Relaxed structures from a DFT study of Fe on Y's site in YOF (R-3m)

They can include metastable forms and reference structures, such as a clean host or a free molecule. Learned potentials proposed many of the starting structures, and made any amorphous part.

A periodic cell (F22FeO22Y21, charge -1, net moment 4 μB), relaxed in DD-RSH-CAM:
66
Lattice="7.5924 -6.5752 0 -7.5924 -2.1917 6.2998 -1.8981 -7.6711 -6.2998" pbc="T T T"
F 0.052 -8.818 -5.641
Y 3.798 -13.162 -4.582
Y -1.89 -9.862 -4.574
Y 1.913 -9.866 -4.556
O -1.898 -7.664 -4.235
O 1.928 -14.221 -3.971
O 3.797 -11.01 -3.987
O 0.006 -10.945 -3.98
O 1.897 -7.665 -4.008
O 0.016 -13.143 -2.275
O -5.712 -9.866 -2.333
O 1.914 -9.864 -2.331
O 5.682 -9.859 -2.318
O -1.883 -9.758 -2.32
O -3.691 -6.64 -2.284
O -0.069 -6.643 -2.308
Fe -1.947 -7.663 -2.109
Y -3.776 -10.915 -1.754
Y 3.819 -10.995 -1.735
Y -0.007 -10.905 -1.737
Y -5.647 -7.676 -1.726
Y 1.858 -7.683 -1.743
Y 5.679 -7.676 -1.746
Y -0.037 -4.444 -1.723
F -1.909 -11.977 -0.757
F 1.951 -12.052 -0.727
F -5.662 -12.046 -0.718
F -7.577 -8.782 -0.686
F 3.768 -8.807 -0.705
F 1.863 -5.499 -0.73
F -0.029 -2.191 -0.688
F -3.982 -8.89 -0.584
F 0.192 -8.879 -0.569
F -1.903 -5.269 -0.583
F -1.88 -14.151 0.635
F -0.011 -11.059 0.713
F -3.778 -11.031 0.747
F 5.617 -7.7 0.658
F -5.735 -7.612 0.715
F 1.958 -7.614 0.736
F 0.063 -4.373 0.724
F 3.762 -4.38 0.675
F -1.907 -7.657 0.828
F -3.849 -4.37 0.759
Y -7.588 -8.769 1.737
Y -3.781 -8.754 1.737
Y 3.779 -8.767 1.739
Y -0.028 -8.74 1.734
Y -1.902 -5.494 1.738
Y -1.9 -12.063 1.753
Y -5.721 -5.479 1.772
Y 1.913 -5.467 1.779
O -1.894 -9.873 2.3
O 1.857 -9.854 2.303
O -7.609 -6.605 2.344
O -3.822 -6.566 2.319
O 0.024 -6.557 2.31
O -1.886 -3.278 2.3
O -3.794 -8.768 4.014
O -0.019 -8.75 4.021
O -5.713 -5.472 4.019
O -1.896 -5.483 4.002
Y -3.805 -6.568 4.554
Y 0.008 -6.554 4.556
Y -5.71 -3.283 4.553
F -1.903 -7.659 5.633

A periodic cell (F22FeO22Y21, charge -2, net moment 3 μB), relaxed in DD-RSH-CAM with forces of up to 0.13 eV/Å left:
66
Lattice="7.5924 -6.5752 0 -7.5924 -2.1917 6.2998 -1.8981 -7.6711 -6.2998" pbc="T T T"
F 0.061 -8.816 -5.653
Y 3.805 -13.187 -4.569
Y 1.93 -9.874 -4.56
Y -1.915 -9.846 -4.577
O -1.838 -7.635 -4.204
O 3.821 -11.008 -3.979
O 0.01 -10.932 -3.986
O 1.949 -7.704 -4.03
O 0.215 -6.468 -2.352
O 0.016 -13.139 -2.288
O -1.861 -9.864 -2.3
O 1.938 -9.873 -2.328
O 5.689 -9.837 -2.32
O -3.779 -6.56 -2.262
Fe -2.516 -8.035 -2.218
Y -3.807 -10.914 -1.79
Y -5.658 -7.709 -1.767
Y 5.687 -7.669 -1.759
Y 3.835 -10.974 -1.724
Y 0.028 -10.919 -1.733
Y 1.884 -7.672 -1.736
Y -0.013 -4.423 -1.736
F -1.892 -12.01 -0.75
F -5.669 -12.066 -0.729
F 1.913 -12.042 -0.695
F -7.587 -8.771 -0.704
F 3.799 -8.789 -0.687
F -0.027 -2.158 -0.683
F 0.202 -8.862 -0.602
F 1.959 -5.433 -0.635
F -1.882 -5.259 -0.591
F -3.978 -8.893 -0.517
F -1.892 -14.167 0.631
F 5.644 -7.681 0.634
F -3.769 -11.065 0.707
F -0.024 -11 0.7
F -5.733 -7.614 0.724
F 1.944 -7.628 0.715
F -3.857 -4.376 0.731
F 3.822 -4.352 0.702
F 0.064 -4.347 0.707
F -1.906 -7.668 0.866
Y -1.908 -12.066 1.733
Y -0.017 -8.74 1.704
Y -5.722 -5.462 1.749
Y -1.905 -5.512 1.713
Y -7.55 -8.75 1.782
Y -3.778 -8.752 1.752
Y 3.813 -8.745 1.758
Y 1.901 -5.445 1.755
O -1.901 -9.873 2.295
O 1.858 -9.85 2.291
O -3.832 -6.562 2.321
O 0.029 -6.551 2.298
O -7.62 -6.541 2.299
O 3.761 -6.533 2.284
O -1.901 -3.345 2.256
O -3.783 -8.756 4.02
O -0.024 -8.743 3.998
O -5.712 -5.466 4.011
O -1.894 -5.493 3.988
O -3.876 -2.236 3.986
Y -3.801 -6.556 4.56
Y 0.012 -6.543 4.556
Y -5.731 -3.285 4.556
F -1.899 -7.661 5.625

A periodic cell (F22FeO22Y21, charge +3, net moment 8 μB), relaxed in HSE06 with forces of up to 0.23 eV/Å left:
66
Lattice="7.5924 -6.5752 0 -7.5924 -2.1917 6.2998 -1.8981 -7.6711 -6.2998" pbc="T T T"
F -0.175 -8.698 -5.519
Y 3.693 -13.096 -4.709
Y 1.881 -9.855 -4.532
O 1.958 -14.196 -3.956
O 3.773 -11.039 -3.981
O 1.837 -7.632 -3.973
O -0.026 -10.944 -3.921
O -1.899 -7.62 -3.604
O 5.7 -9.793 -2.38
O -0.001 -13.187 -2.272
O 1.98 -9.861 -2.29
O -1.888 -9.492 -2.283
O -0.318 -6.763 -2.234
O -3.466 -6.748 -2.243
Y 5.708 -7.626 -1.803
Y -3.922 -10.99 -1.701
Y 0.144 -10.999 -1.702
Y 3.893 -10.888 -1.731
Y -5.723 -7.758 -1.734
Y 1.959 -7.732 -1.709
Y -0.04 -4.314 -1.749
Fe -1.899 -7.687 -1.549
F 2.09 -12.147 -0.881
F 1.71 -5.578 -0.869
F -1.911 -11.851 -0.834
F -7.558 -8.783 -0.686
F 3.875 -8.755 -0.669
F -0.023 -2.231 -0.704
F -5.773 -11.999 -0.639
F -3.893 -8.86 -0.646
F 0.119 -8.863 -0.627
F -1.876 -5.28 -0.633
F -1.901 -7.635 0.436
F -1.902 -14.309 0.674
F 0.067 -11.132 0.655
F -5.732 -7.639 0.677
F 1.984 -7.612 0.715
F -3.827 -4.352 0.733
F 0.073 -4.36 0.722
F 3.697 -4.406 0.655
F -3.826 -11.038 0.754
F 5.859 -7.588 0.768
Y -7.518 -8.716 1.609
Y 0.003 -2.304 1.64
Y -1.892 -12.047 1.71
Y -3.801 -8.782 1.718
Y 0.021 -8.752 1.707
Y 3.798 -8.769 1.747
Y -1.922 -5.468 1.736
Y -5.674 -5.482 1.754
Y 1.876 -5.493 1.784
O -1.871 -9.83 2.216
O 1.876 -9.851 2.275
O -7.595 -6.657 2.342
O -3.782 -6.611 2.266
O -0.04 -6.571 2.276
O -1.845 -3.276 2.345
O -3.795 -8.797 3.988
O -0.009 -8.735 4.001
O -5.71 -5.468 3.981
O -1.964 -5.476 4.025
O -3.844 -2.218 3.969
Y -3.843 -6.599 4.516
Y -0.04 -6.555 4.519
Y -5.734 -3.29 4.521
F -1.952 -7.656 5.613

A periodic cell (F22FeO22Y21, charge +2, net moment 7 μB), relaxed in HSE06 with forces of up to 0.16 eV/Å left:
66
Lattice="7.5924 -6.5752 0 -7.5924 -2.1917 6.2998 -1.8981 -7.6711 -6.2998" pbc="T T T"
F -0.051 -8.776 -5.631
Y -1.871 -9.941 -4.672
Y 3.773 -13.142 -4.558
Y 1.888 -9.877 -4.55
O 1.955 -14.199 -3.953
O 3.786 -11.036 -3.994
O 1.835 -7.635 -3.965
O -0.047 -10.924 -3.904
O -1.735 -7.75 -3.754
O 5.69 -9.801 -2.372
O 0 -13.167 -2.271
O 1.978 -9.88 -2.329
O -1.892 -9.467 -2.232
O -0.359 -6.791 -2.218
O -3.651 -6.651 -2.207
Y 5.695 -7.625 -1.788
Y -0.04 -4.317 -1.753
Y -3.906 -10.985 -1.727
Y 0.112 -10.96 -1.687
Y 3.858 -10.945 -1.728
Y -5.689 -7.701 -1.723
Y 1.941 -7.748 -1.711
Fe -2.098 -7.572 -1.706
F 1.718 -5.577 -0.896
F -1.924 -11.873 -0.82
F 1.963 -12.051 -0.75
F -5.713 -12.031 -0.693
F -7.566 -8.778 -0.685
F 3.847 -8.769 -0.667
F -0.034 -2.219 -0.705
F -3.912 -8.884 -0.644
F 0.264 -8.93 -0.576
F -1.863 -5.258 -0.635
F -1.882 -7.641 0.366
F -1.892 -14.297 0.687
F -0.001 -11.127 0.718
F -5.717 -7.639 0.68
F 1.999 -7.576 0.73
F -3.809 -4.361 0.748
F 0.103 -4.363 0.707
F 3.671 -4.388 0.674
F -3.824 -11.032 0.766
F 5.817 -7.607 0.759
Y -7.526 -8.754 1.606
Y -1.902 -12.052 1.725
Y -3.803 -8.78 1.722
Y 0.009 -8.751 1.7
Y 3.802 -8.755 1.741
Y -5.683 -5.481 1.747
Y -1.909 -5.478 1.725
Y 1.892 -5.484 1.793
O -1.885 -9.812 2.23
O 1.879 -9.845 2.263
O -3.771 -6.613 2.266
O -0.036 -6.577 2.276
O -1.821 -3.272 2.337
O -7.589 -6.682 2.353
O -3.801 -8.798 3.995
O -0.009 -8.743 4.007
O -5.704 -5.462 3.982
O -1.942 -5.482 4.005
O -3.83 -2.204 3.963
Y -3.825 -6.601 4.533
Y -0.037 -6.564 4.529
Y -5.719 -3.281 4.512
F -1.946 -7.648 5.645

A periodic cell (F22FeO22Y21, charge +1, net moment 6 μB), relaxed in HSE06 with forces of up to 0.16 eV/Å left:
66
Lattice="7.5924 -6.5752 0 -7.5924 -2.1917 6.2998 -1.8981 -7.6711 -6.2998" pbc="T T T"
F -0.006 -8.801 -5.6
Y 3.721 -13.124 -4.613
Y -1.89 -9.914 -4.583
Y 1.885 -9.86 -4.544
O -1.917 -7.637 -4.294
O 3.771 -11.033 -3.972
O 1.864 -7.632 -3.97
O 1.934 -14.192 -3.933
O -0.031 -10.948 -3.927
O 5.684 -9.811 -2.363
O -0.01 -13.165 -2.265
O 1.935 -9.868 -2.325
O -1.888 -9.51 -2.289
O -3.463 -6.77 -2.292
O -0.308 -6.772 -2.284
Y 5.686 -7.652 -1.76
Y 3.857 -10.96 -1.741
Y -3.831 -10.922 -1.724
Y 0.045 -10.925 -1.712
Y -5.669 -7.717 -1.716
Fe -1.888 -7.685 -1.689
Y 1.883 -7.717 -1.719
Y -0.051 -4.388 -1.72
F 2.03 -12.103 -0.824
F -1.913 -11.875 -0.79
F 1.764 -5.55 -0.81
F -5.682 -12.023 -0.684
F -7.55 -8.787 -0.662
F 3.78 -8.817 -0.703
F -0.028 -2.228 -0.682
F -4.009 -8.904 -0.578
F 0.218 -8.901 -0.562
F -1.894 -5.205 -0.59
F -1.903 -7.647 0.331
F -1.875 -14.136 0.623
F 0.04 -11.121 0.699
F 5.649 -7.687 0.671
F -5.734 -7.597 0.721
F 1.987 -7.601 0.745
F 0.077 -4.372 0.747
F 3.698 -4.395 0.667
F -3.799 -11.037 0.788
F -3.845 -4.367 0.771
Y -1.893 -12.049 1.732
Y -3.805 -8.779 1.739
Y 0.024 -8.764 1.736
Y 3.79 -8.765 1.743
Y -7.543 -8.727 1.703
Y -1.903 -5.459 1.741
Y -5.683 -5.484 1.781
Y 1.88 -5.483 1.799
O -1.877 -9.806 2.242
O 1.867 -9.858 2.302
O -3.752 -6.61 2.285
O -0.042 -6.594 2.279
O -1.852 -3.275 2.338
O -7.589 -6.633 2.38
O -3.802 -8.787 4.02
O -0.007 -8.753 4.037
O -5.69 -5.48 4.009
O -1.913 -5.466 4.019
O -3.826 -2.203 3.959
Y -3.803 -6.582 4.544
Y -0.018 -6.561 4.551
Y -5.707 -3.291 4.557
F -1.916 -7.649 5.643

A periodic cell (F22FeO22Y21, charge -3, net moment 4 μB), relaxed in HSE06:
66
Lattice="7.5924 -6.5752 0 -7.5924 -2.1917 6.2998 -1.8981 -7.6711 -6.2998" pbc="T T T"
F 0.051 -8.813 -5.666
Y 1.886 -9.834 -4.563
Y 3.89 -13.13 -4.525
Y -1.891 -9.931 -4.514
O -1.89 -7.804 -4.196
O 3.701 -10.945 -4.058
O 0.061 -10.981 -4.013
O 1.889 -7.649 -4.011
O 0.016 -13.162 -2.281
O -1.887 -10.116 -2.347
O -5.725 -9.89 -2.319
O 1.918 -9.867 -2.327
O 5.678 -9.736 -2.258
Fe -1.895 -6.895 -2.261
O -3.839 -6.624 -2.243
O 0.05 -6.62 -2.249
Y 3.884 -11.006 -1.803
Y -0.115 -4.429 -1.785
Y -3.764 -10.942 -1.73
Y 0.006 -10.936 -1.728
Y -5.661 -7.708 -1.717
Y 1.879 -7.714 -1.742
Y 5.682 -7.63 -1.731
F -5.672 -12.074 -0.706
F 1.904 -12.044 -0.685
F -7.586 -8.785 -0.685
F 3.751 -8.781 -0.685
F 1.894 -5.472 -0.697
F -0.01 -2.19 -0.685
F -1.906 -12.113 -0.639
F -3.956 -8.897 -0.604
F 0.174 -8.879 -0.586
F -1.905 -5.29 -0.496
F -1.877 -14.252 0.604
F -3.782 -11.004 0.72
F -0.03 -11.01 0.717
F 5.622 -7.705 0.655
F -5.717 -7.634 0.696
F 1.941 -7.617 0.719
F -3.859 -4.365 0.724
F 0.06 -4.392 0.734
F 3.789 -4.416 0.654
F -1.91 -7.658 0.843
Y -3.787 -8.772 1.716
Y -0.054 -8.769 1.706
Y 3.786 -8.763 1.739
Y -5.687 -5.453 1.741
Y -1.904 -12.173 1.808
Y -7.673 -8.726 1.779
Y -1.904 -5.509 1.762
Y 1.941 -5.479 1.756
O -1.909 -9.871 2.301
O 1.856 -9.839 2.291
O -3.819 -6.568 2.318
O 0.027 -6.567 2.306
O 3.827 -6.574 2.32
O -7.505 -6.533 2.28
O -1.948 -3.31 2.282
O -3.805 -8.757 4.012
O -0.01 -8.752 4.008
O -5.698 -5.461 4.014
O -1.894 -5.503 4.016
Y 0.015 -6.561 4.546
Y -3.83 -6.574 4.567
Y -5.719 -3.296 4.557
F -1.891 -7.661 5.625

A periodic cell (F22FeO22Y21, charge +3, net moment 2 μB), relaxed in DD-RSH-CAM with forces of up to 0.14 eV/Å left:
66
Lattice="7.5924 -6.5752 0 -7.5924 -2.1917 6.2998 -1.8981 -7.6711 -6.2998" pbc="T T T"
F -0.089 -8.754 -5.605
Y 3.767 -13.134 -4.771
Y 1.867 -9.874 -4.509
O 2.049 -14.169 -3.908
O 3.824 -11.142 -3.906
O -0.079 -10.878 -3.867
O 1.754 -7.621 -3.93
O -1.905 -7.65 -3.73
O 5.707 -9.753 -2.381
O 0 -13.191 -2.299
O 2.005 -9.865 -2.316
O -1.871 -9.6 -1.991
O -3.586 -6.711 -1.908
O -0.198 -6.729 -1.923
Fe -1.893 -7.678 -1.775
Y -3.947 -11.027 -1.696
Y 0.158 -11.019 -1.659
Y 3.888 -10.848 -1.692
Y -5.771 -7.779 -1.707
Y 2.008 -7.732 -1.68
Y -0.014 -4.274 -1.716
F 2.018 -12.085 -0.788
F -1.948 -11.922 -0.829
F 1.824 -5.508 -0.827
F -5.748 -12.03 -0.688
F -7.595 -8.804 -0.711
F 3.849 -8.75 -0.676
F -0.005 -2.181 -0.73
F -4.042 -8.983 -0.599
F 0.294 -8.964 -0.566
F -1.853 -5.162 -0.621
F -1.895 -7.648 0.2
F -1.904 -14.263 0.599
F 0.006 -11.232 0.693
F -5.787 -7.636 0.664
F 5.793 -7.621 0.661
F 3.714 -4.366 0.697
F 0.124 -4.301 0.7
F -3.852 -11.105 0.839
F 2.037 -7.547 0.751
F -3.802 -4.331 0.759
Y -7.597 -8.768 1.547
Y 0.004 -2.21 1.581
Y -1.902 -12.082 1.73
Y -3.839 -8.795 1.699
Y 0.017 -8.735 1.681
Y 3.806 -8.746 1.744
Y -5.69 -5.501 1.724
Y -1.917 -5.438 1.704
Y 1.899 -5.45 1.772
O 1.858 -9.856 2.23
O -1.884 -9.798 2.172
O -3.772 -6.625 2.214
O -0.046 -6.546 2.221
O -7.635 -6.763 2.408
O -1.796 -3.216 2.366
O -5.706 -5.462 3.938
O -3.87 -2.229 3.937
O -3.796 -8.797 3.96
O -0.01 -8.717 3.964
O -1.974 -5.48 3.968
Y -1.883 -9.792 4.452
Y -3.846 -6.598 4.485
Y -0.056 -6.536 4.474
Y -5.739 -3.29 4.472
F -1.959 -7.636 5.581

A periodic cell (F22FeO22Y21, charge +2, net moment 3 μB), relaxed in DD-RSH-CAM with forces of up to 0.10 eV/Å left:
66
Lattice="7.5924 -6.5752 0 -7.5924 -2.1917 6.2998 -1.8981 -7.6711 -6.2998" pbc="T T T"
F -0.034 -8.782 -5.664
Y -1.879 -9.871 -4.714
Y 3.817 -13.164 -4.553
Y 1.876 -9.881 -4.528
O 1.968 -14.197 -3.956
O 3.812 -11.044 -3.984
O -0.089 -10.877 -3.873
O 1.771 -7.627 -3.929
O -1.795 -7.716 -3.816
O 5.702 -9.78 -2.373
O 0.005 -13.172 -2.288
O 1.993 -9.895 -2.332
O -3.651 -6.652 -2.193
O -1.874 -9.539 -2.005
O -0.266 -6.759 -1.951
Fe -2.079 -7.578 -1.804
Y 5.695 -7.616 -1.806
Y -3.924 -11.01 -1.709
Y 0.132 -10.994 -1.661
Y 3.869 -10.95 -1.732
Y 1.982 -7.758 -1.681
Y -5.678 -7.708 -1.733
Y -0.018 -4.294 -1.723
F -1.947 -11.897 -0.809
F 1.789 -5.537 -0.848
F 1.973 -12.062 -0.744
F -5.709 -12.044 -0.713
F -7.574 -8.786 -0.712
F 3.83 -8.773 -0.679
F -0.013 -2.195 -0.715
F -3.972 -8.921 -0.644
F -1.863 -5.204 -0.632
F 0.349 -8.995 -0.533
F -1.893 -7.642 0.221
F -1.888 -14.26 0.63
F -0.003 -11.205 0.724
F -5.743 -7.647 0.672
F 2.009 -7.561 0.743
F 5.772 -7.628 0.695
F 3.672 -4.355 0.709
F 0.104 -4.331 0.697
F -3.859 -11.036 0.793
F -3.796 -4.35 0.773
Y -7.583 -8.785 1.543
Y -1.904 -12.063 1.734
Y -3.838 -8.782 1.709
Y 0.009 -8.745 1.69
Y 3.799 -8.749 1.739
Y -5.689 -5.504 1.744
Y -1.905 -5.441 1.713
Y 1.898 -5.46 1.782
O 1.862 -9.856 2.247
O -1.896 -9.795 2.201
O -3.763 -6.62 2.25
O -0.044 -6.565 2.247
O -7.614 -6.759 2.396
O -1.789 -3.225 2.361
O -3.845 -2.213 3.946
O -3.797 -8.801 3.978
O -0.016 -8.729 3.989
O -5.701 -5.462 3.963
O -1.949 -5.485 3.981
Y -3.823 -6.604 4.527
Y -0.042 -6.555 4.51
Y -5.721 -3.279 4.484
F -1.956 -7.642 5.631

A periodic cell (F22FeO22Y21, charge +1, net moment 6 μB), relaxed in DD-RSH-CAM with forces of up to 0.22 eV/Å left:
66
Lattice="7.5924 -6.5752 0 -7.5924 -2.1917 6.2998 -1.8981 -7.6711 -6.2998" pbc="T T T"
F -0.026 -8.782 -5.577
Y 3.697 -13.108 -4.604
Y -1.887 -9.949 -4.585
Y 1.885 -9.854 -4.536
O -1.914 -7.641 -4.309
O 3.76 -11.025 -3.971
O 1.876 -7.628 -3.972
O 1.924 -14.188 -3.936
O -0.033 -10.958 -3.934
O 5.685 -9.811 -2.366
O -0.017 -13.164 -2.266
O 1.922 -9.862 -2.324
O -1.891 -9.52 -2.292
O -3.473 -6.76 -2.315
O -0.293 -6.762 -2.298
Y 5.69 -7.656 -1.757
Y 3.854 -10.96 -1.736
Y -3.824 -10.916 -1.721
Y 0.027 -10.917 -1.71
Y -5.67 -7.71 -1.715
Fe -1.898 -7.672 -1.737
Y 1.874 -7.713 -1.712
Y -0.049 -4.395 -1.722
F 2.038 -12.105 -0.831
F -1.919 -11.894 -0.789
F 1.772 -5.545 -0.8
F -5.694 -12.01 -0.673
F -7.534 -8.786 -0.663
F 3.781 -8.817 -0.702
F -0.013 -2.242 -0.683
F -4.04 -8.914 -0.565
F -1.897 -5.184 -0.584
F 0.229 -8.906 -0.548
F -1.908 -7.645 0.244
F -1.872 -14.152 0.637
F 0.043 -11.141 0.688
F 5.668 -7.683 0.682
F -5.741 -7.586 0.733
F 3.709 -4.393 0.675
F -3.794 -11.045 0.793
F 1.988 -7.603 0.754
F -3.849 -4.361 0.78
F 0.073 -4.377 0.753
Y -1.891 -12.051 1.736
Y -3.806 -8.785 1.742
Y 0.035 -8.766 1.743
Y 3.792 -8.766 1.747
Y -7.516 -8.713 1.709
Y -1.91 -5.453 1.744
Y -5.683 -5.483 1.783
Y 1.876 -5.489 1.801
O -1.872 -9.801 2.238
O 1.866 -9.857 2.306
O -3.745 -6.618 2.279
O -0.052 -6.599 2.28
O -1.85 -3.283 2.335
O -7.583 -6.627 2.381
O -3.798 -8.789 4.021
O -0.005 -8.754 4.043
O -5.678 -5.484 4.005
O -1.918 -5.464 4.023
O -3.82 -2.203 3.953
Y -3.799 -6.584 4.543
Y -0.02 -6.56 4.559
Y -5.701 -3.292 4.558
F -1.917 -7.651 5.645

A periodic cell (F22FeO22Y21, charge -3, net moment 2 μB), relaxed in DD-RSH-CAM with forces of up to 0.11 eV/Å left:
66
Lattice="7.5924 -6.5752 0 -7.5924 -2.1917 6.2998 -1.8981 -7.6711 -6.2998" pbc="T T T"
F 0.094 -8.847 -5.68
Y 1.908 -9.855 -4.565
Y 3.875 -13.15 -4.512
Y -1.887 -9.943 -4.532
O -1.888 -7.81 -4.326
O 0.074 -10.983 -4.008
O 3.752 -10.934 -4.032
O 1.909 -7.678 -4.009
O -1.892 -10.138 -2.374
Fe -1.894 -6.866 -2.407
O 0.01 -13.164 -2.278
O 1.912 -9.87 -2.328
O 5.678 -9.775 -2.286
O -3.911 -6.553 -2.26
O 0.126 -6.55 -2.268
Y 3.839 -10.99 -1.769
Y -0.075 -4.419 -1.755
Y -3.767 -10.951 -1.74
Y -0.001 -10.941 -1.731
Y -5.662 -7.696 -1.715
Y 1.881 -7.701 -1.74
Y 5.679 -7.652 -1.728
F -5.652 -12.091 -0.717
F 1.873 -12.041 -0.663
F -7.593 -8.791 -0.687
F 3.745 -8.794 -0.698
F 1.935 -5.472 -0.674
F -0.016 -2.195 -0.688
F -1.903 -12.095 -0.647
F -3.993 -8.906 -0.593
F 0.197 -8.889 -0.578
F -1.908 -5.196 -0.476
F -1.879 -14.216 0.615
F 5.582 -7.733 0.637
F -3.777 -11.006 0.716
F -0.034 -11.002 0.726
F -5.721 -7.626 0.721
F 1.939 -7.629 0.731
F -3.899 -4.368 0.742
F 0.09 -4.396 0.741
F 3.805 -4.407 0.674
F -1.913 -7.657 0.894
Y -3.794 -8.77 1.722
Y -0.047 -8.764 1.716
Y 3.776 -8.776 1.739
Y -1.904 -12.121 1.783
Y -7.66 -8.747 1.789
Y -5.708 -5.461 1.755
Y -1.904 -5.514 1.761
Y 1.944 -5.485 1.767
O -1.91 -9.872 2.304
O 1.845 -9.848 2.309
O -3.826 -6.565 2.329
O 0.031 -6.571 2.315
O 3.811 -6.597 2.324
O -7.55 -6.522 2.303
O -1.953 -3.32 2.274
O -3.793 -8.762 4.011
O -0.016 -8.759 4.015
O -5.697 -5.465 4.024
O -1.888 -5.51 4.014
O -3.826 -2.225 3.979
Y -3.816 -6.579 4.575
Y 0.014 -6.566 4.561
Y -5.712 -3.293 4.567
F -1.891 -7.672 5.619

A periodic cell (F22FeO22Y21, charge -3, net moment 4 μB), relaxed in DD-RSH-CAM:
66
Lattice="7.5924 -6.5752 0 -7.5924 -2.1917 6.2998 -1.8981 -7.6711 -6.2998" pbc="T T T"
F 0.052 -8.816 -5.669
Y 1.878 -9.831 -4.566
Y 3.89 -13.114 -4.526
Y -1.892 -9.934 -4.52
O -1.891 -7.804 -4.185
O 3.684 -10.936 -4.06
O 0.056 -10.981 -4.01
O 1.889 -7.649 -4.007
O 0.012 -13.162 -2.285
O -1.889 -10.115 -2.349
O 1.913 -9.866 -2.329
O 5.679 -9.721 -2.258
Fe -1.895 -6.912 -2.251
O -3.852 -6.637 -2.238
O 0.063 -6.632 -2.242
Y 3.892 -11.004 -1.812
Y -0.121 -4.425 -1.796
Y -3.765 -10.947 -1.728
Y 0.006 -10.94 -1.726
Y -5.67 -7.712 -1.715
Y 1.889 -7.718 -1.737
Y 5.683 -7.627 -1.729
F -5.671 -12.075 -0.709
F 1.899 -12.045 -0.686
F -7.588 -8.787 -0.686
F 3.753 -8.781 -0.685
F 1.903 -5.474 -0.696
F -0.01 -2.186 -0.685
F -1.906 -12.112 -0.643
F -3.97 -8.906 -0.598
F 0.186 -8.887 -0.579
F -1.904 -5.296 -0.501
F -1.878 -14.253 0.59
F -3.784 -11.005 0.721
F -0.028 -11.009 0.719
F 5.618 -7.702 0.653
F -5.716 -7.634 0.696
F 1.943 -7.619 0.724
F -3.858 -4.364 0.728
F 0.062 -4.392 0.735
F 3.786 -4.414 0.653
F -1.91 -7.657 0.853
Y -3.79 -8.776 1.718
Y -0.052 -8.775 1.709
Y 3.79 -8.76 1.736
Y -5.682 -5.45 1.736
Y -1.903 -12.187 1.814
Y -7.678 -8.709 1.78
Y -1.902 -5.509 1.761
Y 1.94 -5.478 1.75
O -1.91 -9.866 2.303
O 1.859 -9.837 2.293
O -3.814 -6.567 2.319
O 0.027 -6.568 2.305
O 3.823 -6.573 2.322
O -7.488 -6.525 2.276
O -1.946 -3.311 2.282
O -3.802 -8.754 4.011
O -0.009 -8.75 4.007
O -5.692 -5.456 4.011
O -1.893 -5.502 4.012
O -3.827 -2.22 3.977
Y 0.014 -6.56 4.547
Y -3.832 -6.572 4.568
Y -5.719 -3.298 4.559
F -1.893 -7.659 5.624
